DFT (r2SCAN) run on SmRuGe [Pnma, no. 62] finished: atomic volume = 19.3 Å³ per atom [experimental value: volume = 19.11 Å³/atom (diffraction)]
r2SCAN+rVV10 run on Rb4LaY3Te8 [R-3m] finished: atomic volume = 37.7 Å³ per atom
DFT (r2SCAN) run on Sr2Pt4AuSb3 [P-4m2, no. 115] finished: atomic volume = 22.8 Å³ per atom
DFT (r2SCAN) run on LaScB12 [P4/mmm] finished: atomic volume = 9.9 Å³ per atom
DFT (r2SCAN) run on BaMgBe2F8 [C2/m, no. 12] finished: atomic volume = 13.6 Å³ per atom
DFT (r2SCAN) run on ZrCuAu [I4mm, no. 107] finished: atomic volume = 17.1 Å³ per atom
r2SCAN+rVV10 run on YAg3Sc2Te6 [C2/m, no. 12] finished: atomic volume = 27.2 Å³ per atom
DFT (r2SCAN) run on La2Rh3Ga [R-3m, no. 166] finished: atomic volume = 19.1 Å³ per atom